| formula | symmetry | system | method | remark | magnetic moment [Bohr magnetons per atom] | experiment |
|---|---|---|---|---|---|---|
| SrCoAsO6(11-20) slab | P312 | 9.7 Å thick film | GAM | - | 0.22 | - |
| γ′-trinickel aluminide | - | - | HSEsol | - | 0.30 | net moment = 0.0563 μB/atom (at a low temperature) |
| CoPt(101) slab | I4_1/amd | 10.0 Å thick film | DFT-r2SCAN | - | 1.24 | - |
| CoPd2Ni | R3m | - | DFT-r2SCAN | - | 0.83 | - |
| CoPt2 | Cmcm | - | DFT-r2SCAN | - | 0.89 | - |
| CoPdPt2Cu10 | Pm | - | OFR2 | - | 0.13 | - |
| Mn2AgAl3 | P4/mmm | - | MS-B86bl | - | 0.83 | - |
| TiTaO4(001) slab | P2/c | 7.5 Å thick film | optB88-vdW | - | 0.15 | - |
| Rh8Co(110) slab | I4/mmm | 11.3 Å thick film | DFT-PBEsol | not the ground state | 0.22 | - |
| LiCrSe2(11-20) slab | R-3m | 7.3 Å thick film | DFT-PBEsol | - | 0.75 | - |
| Fe2Pd5(001) slab | C2/c | 7.0 Å thick film | DFT-r2SCAN | - | 1.20 | - |
| Ti6CoS2(10-10) slab | P-62m | 17.3 Å thick film | vdW-DF-cx | - | 0.08 | - |
| Fe4CoSi | P4/mmm | (101) surface, 10.6 Å film | DFT-HSE06 | - | 2.14 | - |
| Ba2SrMnS5O | I4mm | - | DFT-PBEsol | - | 0.21 | - |
| Mn6BSi2 | P-62m | - | SOGGA | - | 0.80 | - |
| Ni2PtF8(110) slab | C2/m | 10.8 Å thick film | DFT-HSE06 | not the ground state | 0.36 | - |